According to PBEsol+SOC, MnPd [P4/mmm, #123] (+3% (001) biaxial strain, out-of-plane dimension fixed) (remark: not the ground state) has a maximum atom-resolved spin moment of 3.944 μB and a largest orbital moment magnitude on any atom of 0.030 μB. In the lab, unstrained MnPd (CuAuI type, P4/mmm) shows an ordered moment of 4.4 μB (for Mn, 298 K, neutron diffraction).
According to MACE-MPA-0 (machine-learned potential), Ti<sub>10</sub>Mn<sub>8</sub>FeCu [I4/mmm, #139] has a frequency of the lowest Γ-point optical mode (negative values denote imaginary frequencies) of 61.21 cm⁻¹.
According to r2SCAN, TaCd12 [Im-3] has a volume per atom of 22.0 A^3/atom.
At the MACE-MPA-0 (machine-learned potential) level, Pd<sub>2</sub>BiTe [P-6m2, #187] shows a volume per atom of 22.7 A^3/atom.
At the r2SCAN level, PbSi<sub>4</sub>C<sub>5</sub> [Cm, #8] shows a heat of formation of 0.08 eV/atom.
According to PBE, TmCr2Mn2Fe8 [Immm] has a heat of formation of 0.02 eV/atom.
According to LDA (VWN), SbOBr (antimonyl bromide) [P4/nmm, #129] (under biaxial strain of +3% in the (001) plane) has a calculated energy band gap of 1.30 eV.
According to r²SCAN+D3(BJ)-ATM, C<sub>6</sub>H<sub>4</sub>BClF<sub>3</sub>PO<sub>2</sub> [C2/c, #15] (remark: doubtful) has a hole effective mass (harmonic mean over directions) of 7.138 m₀.
According to PBEsol, Mn<sub>3</sub>ZnSeTe<sub>3</sub> [P3m1, #156] has a volume per atom of 28.3 A^3/atom.
At the MACE-MPA-0 (machine-learned potential) level, CaZrIrAl [F-43m] shows a compression modulus of 147 GPa.
At the LDA level, C<sub>5</sub>H<sub>4</sub>Cl<sub>2</sub>OS<sub>2</sub> [C2/c, #15] shows a hole effective mass (harmonic mean over directions) of 1.504 m₀.
At the LDA level, C<sub>18</sub>H<sub>4</sub>I<sub>4</sub>N<sub>4</sub>S<sub>4</sub> [P-1, #2] (remark: doubtful) shows an effective mass of electrons of 1.44 m₀.
At the r2SCAN level, MgCd<sub>3</sub>SeTe<sub>3</sub> [P3m1, #156] (under biaxial strain of -2.4% in the (0001) plane) shows a strong-absorption onset (α = 10 μm⁻¹) of 2.906 eV, an optical reflectivity at a wavelength of 589 nm of 22.95 %, an index of refraction n for 589 nm light of 2.831, a k at 589 nm of 0.144, an index of refraction n for 193 nm light of 1.788 and a k at 193 nm of 2.075.
According to HSE06, Ca<sub>2</sub>CdO<sub>3</sub> [C2/c, #15] has a ρ of 4.899 g cm⁻³, an average nearest-neighbor distance of 2.378 Å, an a-axis length of 5.828 Å, a unit-cell parameter b of 10.13 Å, a lattice constant c of 5.858 Å and an angle β between the conventional lattice vectors a and c of 109.4 deg.
According to PET-MAD-S 1.6+D3(BJ) (machine-learned potential), GeAsSe [Pnna] has a volume per atom of 25.7 A^3/atom. Measurements on it find a volume of 24.94 Å³/atom (diffraction).
At the mTASK level, α-tungsten(VI) chloride (remark: doubtful) shows a hole effective mass (harmonic mean over directions) of 5.105 m₀.
According to HSE06, Cu<sub>2</sub>ZnSiS<sub>4</sub> (CZSiS) [Pc, #7] (under biaxial strain of -1.5% in the (001) plane) has a distance from sulfur to the furthest atom in its first coordination sphere of 2.375 Å and a perpendicular strain ε<sub>⊥</sub> along the (001) normal of 1.268 %.
At the PBEsol+SOC level, ScPd2Sb [P63/mmc] shows a DOS within ~0.4 eV of E<sub>F</sub> of 0.555 states/eV per atom and a structural energy difference relative to the Fm-3m form of 20.25 meV/atom.
At the PET-OMat-S (machine-learned potential) level, La<sub>2</sub>Li<sub>3</sub>AlPb<sub>4</sub> [P-4m2, #115] (remark: without LO-TO splitting) shows an ω<sub>max</sub>(Γ) of 447 cm⁻¹.
At the HSE06+D3 level, ZrPtS<sub>4</sub> [P2/m, #10] shows a calculated minimum direct band gap of 1.871 eV and a hole effective mass (harmonic mean over directions) of 0.573 m₀.
According to r2SCAN, Mn3FeCo2 [P4/mmm] has a DOS within ~0.2 eV of E<sub>F</sub> of 1.064 states/eV per atom, a spin polarization near the Fermi level of 24.32 % and a maximum atom-resolved spin moment of 3.127 μB.
According to r2SCAN, 9R-BaRuO3 [R-3m] has a DOS within ~0.4 eV of E<sub>F</sub> of 0.590 states/eV per atom.
According to TASK, Fe6InSi [R-3m] (spins ferromagnetic) has a net magnetic moment μ of 1.90 μB per atom.
According to LAK, GeZr<sub>3</sub>O<sub>8</sub> [P-4m2, #115] has a calculated minimum direct band gap of 1.751 eV.
According to optB88-vdW, Cs<sub>6</sub>H<sub>4</sub>ClF [C2/m, #12] has a calculated minimum direct band gap of 2.933 eV.
At the HISS level, Ba<sub>3</sub>C [Cmme, #67] shows a volume per atom of 43.6 A^3/atom.
According to LDA, HfZr<sub>3</sub>Co<sub>4</sub>Pd<sub>4</sub>In<sub>4</sub> [P-43m, #215] has a DOS within ~0.4 eV of E<sub>F</sub> of 0.809 states/eV per atom, a spin polarization near the Fermi level of -9.36 % and a maximum atom-resolved spin moment of 0.590 μB.
At the PBEsol level, Co6BGe2 [P-62m] shows a heat of formation of -0.19 eV/atom.
At the PET-OMAD-S (machine-learned potential) level, Ge<sub>3</sub>Si<sub>2</sub>C [P3m1, #156] shows a frequency of the lowest Γ-point optical mode (negative values denote imaginary frequencies) of 44.97 cm⁻¹.
At the HSE06 level, Na2HgSnS2Te2 [Fmm2] shows a calculated energy band gap of 0.72 eV.
At the PET-MAD-S 1.6 (machine-learned potential) level, Ba<sub>3</sub>Sn<sub>5</sub> [Cmcm, #63] (under biaxial strain of +2% in the (001) plane) shows a volume per atom of 36.6 A^3/atom. Measurements on unstrained Ba3Sn5 (Cmcm) find a volume of 34.51 Å³/atom (diffraction).
According to MACE-MPA-0 (machine-learned potential), In<sub>2</sub>Al<sub>2</sub>SbAs<sub>3</sub> [P3m1, #156] has a frequency of the lowest Γ-point optical mode (negative values denote imaginary frequencies) of 39.10 cm⁻¹.